Computed values

Compound; Symmetry; Case; measured; Functional; Volume per atom [Å³ per atom]
magnesioferrite (magnesium ferrite); -; -; volume = 10.43 Å³/atom (diffraction); HSE06; 10.8
Sr2TaO3N; Immm, orthorhombic; -; -; r²SCAN+rVV10; 14.6
Bi3AsTe3; P2_1/m, monoclinic; -; -; HSE06+D3; 31.0
TiTeSe; P2_1/m, monoclinic; -; -; r²SCAN+D4; 25.6
Ra2HoNbO6; Fm-3m, cubic; -; -; r2SCAN; 15.5
Ag3Cd2F7; Cmc21; -; -; r²SCAN+rVV10; 14.5
HgCdSe2; P-421m; -; -; r²SCAN+rVV10; 27.9
Mg3IrO6; R-3, rhombohedral; -; -; r2SCAN; 10.8
K2ZnO2; Ibam, orthorhombic; -; -; r2SCAN; 16.7
GeSi3Te4; Pm-3m; -; -; r²SCAN+rVV10; 24.5
TaNi9Ge2; P4/mmm, tetragonal; -; -; r2SCAN; 11.3
PbZnB2O5; C2; -; -; r²SCAN+rVV10; 12.0
Cd3Bi4Sb2; P-1; -; -; r²SCAN+rVV10; 29.2
Pr3BiO4Br4; P4mm, tetragonal; -; -; r2SCAN; 21.8
LaAu2Si2; I4/mmm, tetragonal; -; volume = 19.15 Å³/atom (diffraction); r2SCAN; 19.6
Rb24La7BiSb16O48; P-3m1, trigonal; -; -; r2SCAN; 21.4
Ag2HgSiTeS3; Cm, monoclinic; -; -; HSE06+D3; 23.2
Fe64SnSi63; Pm-3m, cubic; -; -; PBEsol; 10.3
calcium scandate; Cmcm, orthorhombic; nonmagnetic calculation; CaSc2O4 (Pnma): volume = 12.20 Å³/atom (diffraction); r2SCAN; 11.8
Zn8Ge8Te7SeO48; P312, trigonal; -; -; r²SCANh; 10.6
BiSc2I2; R-3m, rhombohedral; -; -; r²SCAN+D4; 31.5
Sm2Mn12P7; P-6, hexagonal; -; -; r2SCAN; 14.4
ordered Hf0.5Ti0.5O2; P2/c, monoclinic; nonmagnetic calculation; -; r2SCAN; 11.1
AgMg2AlS4; I-42m; -; -; r2SCAN; 22.0